DFT results

[HISS] HgTi2Cl4 (space group #2), chlorine-site sulfur (site 2 of 2), sublattice concentration 1/16: net spin moment of the cell = 1 μB, largest spin moment on one atom = 1.487 μB
[r2SCAN+D3(BJ)] Be2Cl3I (space group Cm), neutral I-on-Cl antisite (site 2 of 3), 36-atom cell, from the pure elements: formation energy = 1.31 eV
[r2SCAN] In3La5O (space group #69), indium-site lead (9-fold site), sublattice concentration 1/12: density of states within about 0.4 eV of the Fermi level = 0.845 states/eV per atom
[r2SCAN] TiSn2O4 (space group #135): lattice constant a = 8.541 Å, lattice constant c = 5.935 Å [measured: a = 8.492, c = 5.923 Å (X-ray diffraction)]
[r2SCAN] Fe3RuP4 (space group C2): longitudinal speed of sound in a polycrystal = 6.807 km/s, transverse speed of sound in a polycrystal = 3.378 km/s, elastic Debye temperature = 493.6 K
[r2SCAN] VBa2PO7 (space group #8), neutral hydrogen in an interstitial position, 33-atom supercell: net spin moment of the cell = 1 μB, largest spin moment on one atom = 0.732 μB
[r2SCAN] Bi5Se8 (space group #216), selenium-site phosphorus (4-fold site), 12.5% P substitution (remark: doubtful: the average over energy may be far from the value at the Fermi level itself, and can even change the other way): density of states within about 0.4 eV of the Fermi level = 0.427 states/eV per atom
[HSE06] RuK2Cl4Br2(100) (space group #139), 10.4 Å thin film: ionization potential = 7.12 eV
[r2SCAN] Rb2AcLaS4 (space group P2/m): calculated widest gap near the Fermi level = 3.084 eV, calculated gap between filled and empty levels = 3.084 eV
[r2SCAN] PbIr (space group #63): volume = 21.1 Å³/atom [measured: PbIr (P63/mmc): volume = 19.21 Å³/atom (diffraction)]
[PBEsol] AgPdZrMg(110) (space group #216), 18.6 Å thin film: surface energy = 1.40 J/m2
[r2SCAN+D4] InAl3P4 (space group Cm), (010) surface, 3.9 Å film: calculated band gap = 2.48 eV
[HLE17] Sn2Be2PAs3 (space group #5): calculated widest gap near the Fermi level = 1.291 eV, calculated gap between filled and empty levels = 1.291 eV
[SevenNet-0 (machine-learned potential)] Pb4SSe2Te (space group P2/m), neutral Pb-on-Te antisite, 32-atom cell, from the pure elements: formation energy = 1.43 eV
[r2SCAN] ZnCu3 (space group #139): density of states within about 0.4 eV of the Fermi level = 0.272 states/eV per atom
[SevenNet-l3i5+D3(BJ) (machine-learned potential)] MgAl6HfN8 (space group C2/m), S substituting for N (site 2 of 4), 1 in 16: substitution energy = 3.08 eV
[PBEsol] nickel dioxide, oxygen-site fluorine in a sheet, sublattice concentration 1/24: ionization potential = 7.11 eV
[HSEsol] NiHf6Te2 (space group #157), tellurium-site selenium, sublattice concentration 1/6: density of states within about 0.4 eV of the Fermi level = 0.460 states/eV per atom
[PBEsol] zirconium titanate (space group #8): formation energy = -3.28 eV/atom [measured: ZrTiO4 (Pbcn): formation enthalpy = -3.4964 eV/atom (298 K)]
[r2SCAN] MoW5Ta2 (space group #55): density of states within about 0.4 eV of the Fermi level = 0.398 states/eV per atom
[r2SCAN+D3(BJ)-ATM] InSc3S (space group #221), neutral scandium vacancy, 40-atom supercell, referenced to the pure elements (remark: doubtful): formation energy = 1.02 eV
[PBEsol] BiSc2SbO8(010) (space group #65), 6.9 Å thin film: electron affinity = 6.43 eV
[PBEsol] ScZr2Co (space group Pnma), (100) surface, 12.3 Å film: surface energy = 1.92 J/m2
[HSE06] La4BBrCl4 (space group #12): calculated band gap = 0.00 eV